Computed values

With DFT-PBEsol, we obtain for Sc6CdB2Sb (P4/mmm) (ε_[001] = +3.6%, uniaxial) a calculated band gap E_g of 0.00 eV. With DFT-PBEsol, we obtain for Ge5C3 (Cm) (-1.5% biaxial strain parallel to (001)) a longest Ge–neighbour distance in the first coordination sphere of 2.407 angstrom and an ε_⊥ (normal to the (001) plane) of 1.853 %. Experiment gives unstrained SnO (P4/nmm) a volume of 17.48 Å³/atom (diffraction). Calculations on SnO (Pmn21) (+1.2% biaxial strain in the (010) plane) with optB86b-vdW yield a mean atomic volume of 18.7 Å³ per atom. Calculations on ordered Ge0.625Sn0.375 (P3m1) with GFN1-xTB (tight binding) yield a mean atomic volume of 27.3 Å³ per atom. With DFT-PBE, we obtain for ordered Hg0.25Zn0.75S (P3m1) (-1.5% biaxial strain parallel to (0001)) (remark: doubtful) a one-third of the trace of the high-frequency dielectric tensor of 6.913 and a zero-frequency electronic refractive index (directional average) of 2.629. Calculations on W3ReS8 (P-6m2) (under an applied pressure of 4.5 GPa) with DFT-PBE yield a DOS within ~0.4 eV of E_F of 0.254 states/eV per atom. With DFT-PBE, we obtain for VMn2Si12 (C2/c) a formation enthalpy of -0.02 eV atom⁻¹. With PBE+D3(BJ), we obtain for NbWSe4 (P-6m2) (+2.4% biaxial strain parallel to (0001)) a mean atomic volume of 21.2 Å³ per atom. Calculations on zirconia (P42/nmc) (-2% biaxial strain parallel to (001)) with DFT-PBE yield a total energy per atom referenced to zero strain of 16.22 meV atom⁻¹ and a direction-averaged in-plane stress σ_ip (positive for tension) of -11.16 GPa. With revTPSS, we obtain for ordered W0.5Mo0.5Pt (Pm) a DOS within ~0.2 eV of E_F of 0.751 states/eV per atom. Calculations on Li2NiGaF7 (Ima2) with PBE+U yield an a of 10.52 angstrom, a cell parameter along the b axis of 6.784 angstrom and a cell parameter along the c axis of 7.457 angstrom. With PET-OMat-S (machine-learned potential), we obtain for Co3Ni3Cd2C2 (P4mm) a formation enthalpy of 0.05 eV atom⁻¹.